DFT results

At the optB88-vdW level, a neutral Zr vacancy in Hf2Zr2CN3 [R-3m] (32-atom cell) shows an electronic density of states near the Fermi level (within about 0.4 eV) of 0.239 states/eV per atom.
According to PET-OMat-S (machine-learned potential), neutral interstitial chlorine in zirconium chloride (ZrCl$_3$) [P6$_3$/mcm, #193] (24-site supercell, μ_Cl at the Cl-rich limit) (remark: doubtful: it includes the strain energy of another functional's geometry) has a ΔE$_f$ of -0.6 eV.
According to DFT-PBEsol, the neutral tungsten vacancy in tungsten molybdenum nitride (WMoN$_2$) [P6$_3$/mmc, #194] (32-atom supercell, referenced to the pure elements) has a ΔE$_f$ of 0.6 eV.
At the DFT-PBE level, the (11$\bar{2}$0) surface plane of Cu-Zn compound CuZn [R$\bar{3}$m, #166] (7.8 Å thick) shows an electronic density of states near the Fermi level (within about 0.2 eV) of 0.282 states/eV per atom.
According to DFT-PBE, the (101) surface plane of cobalt nickel silicide (Co$_2$NiSi$_6$) [I4/mmm, #139] (11.1 Å thick) has a vacuum work function of 4.9 eV.
At the DFT-PBEsol level, the (001) surface plane of stishovite (SiO$_2$) [P4$_2$/mnm, #136] (6.7 Å thick) shows a theoretical energy gap of 2.4 eV. When bulk SiO2 (P42/mnm) is measured, the optical gap is 8.75 eV (single crystal, 290 K, optical absorption threshold).
According to DFT-PBE, selenium on the sulfur site in a sheet of tin sulfide (SnS$_2$) (1 in every 24 substituted) has an ionization potential (IP) of 6.7 eV.
At the DFT-PBEsol level, the (111) surface plane of auricupride (AuCu$_3$) (8.6 Å thick) shows an electronic density of states near the Fermi level (within about 0.2 eV) of 0.299 states/eV per atom.
At the DFT-r2SCAN level, SiGe$_5$N$_8$ [I$\bar{4}$, #82] shows a conduction-band effective mass of 0.24 m0.
At the DFT-PBEsol level, rhombohedral NiSe shows a lattice parameter along the a axis of 9.836 Å and a cell parameter along the c axis of 3.292 Å. As measured, NiSe (R3m) has a = 10.01 Å (mäkinenite (γ)).
According to DFT-PBE, the (010) surface plane of Hf$_2$TiCN$_2$ [Imm2, #44] (6.8 Å thick) has a vacuum work function of 2.8 eV.
At the DFT-PBEsol level, the (100) surface plane of chromium niobium oxide (CrNbO$_4$) [I$\bar{4}$m2, #119] (3.9 Å thick) shows an ionization potential (IP) of 5.1 eV.
At the DFT-PBE level, the (11$\bar{2}$0) surface plane of GaAlNAs [R3m, #160] (3.5 Å thick) shows an ionization potential (IP) of 5.4 eV.
At the DFT (LDA) level, the neutral platinum vacancy (next to 4 Ge, 4 Pt and 2 Si) in Pt$_2$GeSi [Pmc2$_1$, #26] (32-atom supercell) shows an electronic density of states near the Fermi level (within about 0.4 eV) of 0.262 states/eV per atom.
At the DFT-PBEsol level, Zr substituting for W (site 1 of 4) in W2MoN3 [P3m1] (25% Zr) shows an electronic density of states near the Fermi level (within about 0.4 eV) of 0.665 states/eV per atom.
According to DFT-PBEsol, the (11$\bar{2}$0) surface plane of indium gallium phosphide (In$_2$GaP$_3$) [P3m1, #156] (8.1 Å thick) has a surface energy per unit area of 0.7 J/m2.
At the DFT-r2SCAN level, SiGe$_3$ [P3m1, #156] shows an enthalpy of mixing ΔH$_{mix}$ with respect to pure P63/mmc silicon and P63/mmc germanium of 9.247 meV atom⁻¹.
According to vdW-DF, the (100) surface of beta-GaAlO3 [C2/m] (5.9 Å film) has an electron affinity of 4.0 eV.
At the AM05 level, indium on the zinc site in zinc gallium aluminum oxide (ZnGaAlO$_4$) [Imma, #74] (1 in every 4 substituted) (remark: doubtful: it includes the strain energy of another functional's geometry) shows a substitution energy E$_{sub}$ of 2.2 eV.
According to HSEsol, the (0001) surface plane of rhodium sulfide (Rh$_2$S$_3$) [R$\bar{3}$c, #167] (10.6 Å thick) has a theoretical direct band gap of 1.206 eV. Measurements on bulk Rh2S3 (orthorhombic, Pbcn) find a band gap of 0.8 eV (thermal gap).
According to WC, the (110) surface plane of indium antimonide (InSb) (11.5 Å thick) has an electron affinity of 3.8 eV. As measured, it has an electron affinity of 4.59 eV (single crystal, (110) face, photoelectric threshold minus gap).
According to MS2, the Pd-Hg compound Pd$_3$Hg [P6$_3$/mmc, #194] (remark: doubtful: it includes the strain energy of another functional's geometry) has a formation energy of -0.1 eV per atom.
At the DFT-r2SCAN level, niobium vanadium selenide (Nb$_4$VSe$_8$) [P6$_3$/mmc, #194] shows a formation energy of -1.1 eV per atom.
At the DFT-PBE level, Hf$_2$ZrTiCu$_4$Si$_8$ [I4mm, #107] (remark: doubtful) shows an electronic density of states near the Fermi level (within about 0.4 eV) of 0.362 states/eV per atom.